When LaRu3B2 (P6/mmm) is calculated with DFT-r2SCAN, the a-axis length is 5.580 Å, the c-axis lattice parameter is 3.024 Å, the D_calc is 9.444 g cm⁻³, the nearest-neighbor distance averaged over all atoms is 2.345 Å and the mean La–neighbor distance (20 nearest neighbors) is 3.173 Å. Experimentally, it has a = 5.605, c = 3.006 Å (diffraction).
We ran DFT-PBE on SrPbTi2O6 (I4mm) and found that its a-axis length is 5.533 Å and its c-axis lattice parameter is 8.402 Å.